Calculated properties

r2SCAN predicts that Nb2Ni3Si [P63/mmc] has a volume per atom of 12.9 Å³ per atom.
r2SCAN predicts that Ni3Si2 [#51] has a volume per atom of 11.5 Å³ per atom.
the study of doping limits (r2SCAN, against HSE06's band edges) gives ZrSn2O6 [#60] a CBM energy minus n-type Fermi-level pinning energy of -0.59 eV.
r2SCAN+rVV10 gives ordered Sn0.5Ge0.5F3 [#149] a volume per atom of 14.4 Å³ per atom.
r2SCAN predicts that Ba4AgHgGeSb [P4/mmm] has a net magnetization of 0.00 μ_B/atom.
DD-r2SCANH with spin-orbit coupling gives BaTiF6 [R-3m] an E_g^dir − E_g (DD-r2SCANH) of 0.13 eV.
r2SCAN predicts that Dy5Lu3Os2Al2 [#216] has a formation energy of -0.35 eV per atom.
r2SCAN gives Ca2AuSb [#225] a net magnetization of 0.00 μ_B/atom.
r2SCAN, at 300 K gives TiO2 (titanium dioxide) [#60] an electron effective mass for density of states calculations of 2.12 m0 and a hole density-of-states effective mass of 6.31 m0.
r2SCAN predicts that orthorhombic nickel germanide(011) [#62] has a ΔE_ads of undissociated H2S at the r²SCAN level of -0.31 eV.
r2SCAN gives the (010) surface of SmAlO3 [Pnma] a γ_surf of 1.74 J/m^2.
PBEsol predicts that Cs2SiSe3 [#12] has a net magnetization of 0.00 μ_B/atom.
r2SCAN predicts that Sc4Pt5 [#83] has a net magnetization of 0.00 μ_B/atom.
r2SCAN+rVV10 gives BaLu2Hf4S12 [#1] (ISPIN = 1) a volume per atom of 25.3 Å³ per atom.
r2SCAN+rVV10 gives CdIn4As4Te [#12] a volume per atom of 29.1 Å³ per atom.
r2SCAN gives Ti2Ta2SiB6 [P-6m2] a shear modulus of elasticity of 173 GPa and a Young's modulus (Y) of 425 GPa.
HSE06 predicts that Ag15MoI2F12 [#12] has a calculated bandgap energy of 0.16 eV.
r2SCAN+U predicts that VO2 (vanadium dioxide) [#12] (remark: the magnetic order is undecided) has a largest local moment of 1.45 μB, a magnetization of 0.32 T and a magnetic energy difference ΔE = E_other − E_FM (lowest-energy other order) of 0.0 meV per magnetic atom.
r2SCAN predicts that CaTeO4 (calcium tellurate) [#60] has a net magnetization of 0.00 μ_B/atom.
r2SCAN+rVV10 predicts that YBiTe3 [#160] has a formation energy of -0.95 eV per atom.
r2SCAN+DMFT at 600 K with a fixed double counting gives L21 Co2VGa (double counting: fixed, kelvin: 600) a smaller of the magnetic-ion shares of the valence and conduction band edge states in DMFT, taken as 0 when no gap exists or a wide band sets it of 0.00 %.
r2SCAN predicts that ScMg2Rh2 [#139] has a volume per atom of 16.8 Å³ per atom.
r2SCAN gives La6Ga2Ge(21-30) [#189] a γ_surf of 0.90 J/m^2.
r2SCAN predicts that Mn2Pd5Al [#55] has a calculated bandgap energy of 0.00 eV.
r2SCAN predicts that CoNi [#166] has a density ρ of 9.19 g/cm^3, an E_hull (compound itself excluded from the hull) of 47 meV/atom, a crystal binding energy relative to isolated atoms of 4.67 eV per atom and an electronic DOS g(E_F) of 1.21 per eV per atom.
r2SCAN with the RPA's correction predicts that CrB-type calcium monosilicide has a RPA-corrected mean E_vac for a set of vacancies of 1.38 eV.
the study of a defect (r2SCAN, against HSE06's band edges) gives C vacancy in LiBeAl3Si33C36 [Cm] a defect formation enthalpy at mid-gap E_F under the growth conditions most favourable to the defect of 3.58 eV.
r2SCAN predicts that ordered Sr0.25Ca0.75Lu2O4 [#26] has a net magnetization of 0.00 μ_B/atom.
r2SCAN gives SrYPd2 [#59] a net magnetization of 0.00 μ_B/atom.
r2SCAN+rVV10 predicts that BaSb2Te4 [#166] has a volume per atom of 35.8 Å³ per atom.
a learned potential, on a structure that the potential relaxed and DFT didn't predicts that YSn3 [P63/mmc] has a MLIP-relaxed volume (no DFT relaxation) of 25.32 Å³ per atom, an E_f (MLIP energy and geometry, not DFT-relaxed) of -0.443 eV per atom and a MLP-predicted formation energy with respect to competing phases for a structure relaxed by the MLP only, without DFT of 90 meV/atom. In the lab, YSn3 (Pm-3m) shows a formation enthalpy of -209.2 kJ/mol (calorimetry).
r2SCAN predicts that Ba3Pt2ZrO9 [#194] has a volume per atom of 14.3 Å³ per atom.